Computed values

formula  symmetry  system  functional  remark  result  experiment
monoclinic FeRbSe2  C2/c, #15  -  r2SCAN0  -  highest spin magnetic moment among all atomic sites 3.812 μB  ordered moment 2.66 μB (for Fe, by neutron diffraction)
tetragonal O  P42/mnm, #136  -  r2SCAN+D3(BJ)+SOC  -  highest spin magnetic moment among all atomic sites 0.829 μB; maximum absolute site-resolved orbital moment m_orb 0.001 μB  -
Co2P2O7  C2/m  -  DFT-PBEsol  -  highest spin magnetic moment among all atomic sites 2.566 μB  -
rhombohedral MnCaF6  R-3m, #166  constrained to the SrMnF6 lattice  r2SCAN+rVV10  -  highest spin magnetic moment among all atomic sites 2.577 μB  -
tetragonal NiRb2O2  I4/mmm, #139  -  PBEsol+U  -  highest spin magnetic moment among all atomic sites 1.457 μB  -
monoclinic NiCuO2  C2/m, #12  +0.5% isotropic strain within the (001) plane  DFT-r2SCAN  doubtful  highest spin magnetic moment among all atomic sites 1.559 μB; total energy per atom referenced to zero strain 0.435 meV atom⁻¹; average in-plane stress (tensile positive) 1.452 GPa  -
tetragonal Ga2FeTe4  P-42m, #111  ε_[001] = -3.6%, uniaxial  DFT-HSE06  not the ground state  highest spin magnetic moment among all atomic sites 3.600 μB; total energy per atom referenced to zero strain 4.661 meV atom⁻¹; tension-positive uniaxial stress -1.295 GPa  -
triclinic Mo2Y5LaO12  P1, #1  -  DFT-HSE06  -  highest spin magnetic moment among all atomic sites 1.988 μB; ΔE_mix vs. R-3 Y3MoO6 and R-3 La3MoO6 6.910 meV atom⁻¹  -
cubic ZnMnIn2F6  Fm-3m, #225  +2% biaxial strain in (110), no Poisson relaxation  DFT-r2SCAN  -  highest spin magnetic moment among all atomic sites 4.456 μB; total energy per atom referenced to zero strain 5.895 meV atom⁻¹; average in-plane stress (tensile positive) 3.051 GPa  -
rhombohedral FeBiO3  R3c, #161  -  DFT (LDA)  -  highest spin magnetic moment among all atomic sites 3.840 μB  ordered moment 3.75 μB (R3c, for Fe)
Ba2CoO3  Immm  -  DFT-HSE06  -  highest spin magnetic moment among all atomic sites 0.972 μB  -
orthorhombic FeLiF4  Cmmm, #65  ε_[100] = +0.8%, uniaxial  LDA+U  -  highest spin magnetic moment among all atomic sites 4.225 μB  -
tetragonal MnNa2I5Br  I4mm, #107  -  DFT-r2SCAN  -  highest spin magnetic moment among all atomic sites 3.611 μB  -
MnSe  Cmc21  -  optB88-vdW+U+SOC  -  highest spin magnetic moment among all atomic sites 4.436 μB; maximum absolute site-resolved orbital moment m_orb 0.010 μB  -
rhombohedral MnNa3H6  R-3, #148  -  DFT-r2SCAN  -  highest spin magnetic moment among all atomic sites 1.679 μB  -
rhombohedral Ru2CrSi  R-3m, #166  -  DFT-r2SCAN  -  highest spin magnetic moment among all atomic sites 2.297 μB  -